crystal  symmetry  method  remark  formation energy per atom [eV atom⁻¹]  experimental value
InClBr2  P1  HSE06+D3(BJ)  -  -1.2  -
La4SeS3At4  Cm  r2SCAN+D3(BJ)  -  -2.2  -
copper indium aluminum sulfide (Cu2InAlS4)  I-42m  r²SCAN  -  -0.8  -
La6SnSiC2  Fm-3m  HSE06  -  -0.5  -
cesium rubidium arsenide (CsRb2As)  Fm-3m  PBEsol  -  -0.3  -
VNbCSn  P-6m2  HSE06  -  -0.5  -
La-Rh compound La2Rh  R-3m  AM05+SOC  doubtful: it includes the strain energy of another functional's geometry  -0.5  -
Ti4CuAg  Cmmm  r2SCAN+rVV10  -  -0.1  -
ScNi  Pm-3m  r2SCAN-L  -  -0.5  formation enthalpy -89.3 kJ/mol (give or take 0.024, by direct synthesis calorimetry)
BaAg4La  F-43m  HSE06  -  -0.1  -
Mo-Rh compound Mo3Rh  Fm-3m  MS2  -  0.2  -
strontium manganese fluoride (SrMn2F6)  P-31m  BEEF-vdW  -  -3.1  -
Cd2SSe  I-42d  PBEsol  -  -0.6  -
Y-Zn compound Y3Zn  P4/mmm  MS2  -  -0.2  -
K3AuSeS  R3c  PBEsol  -  -1.0  -
Si4GeSn3  Pmm2  PBEsol  -  0.1  -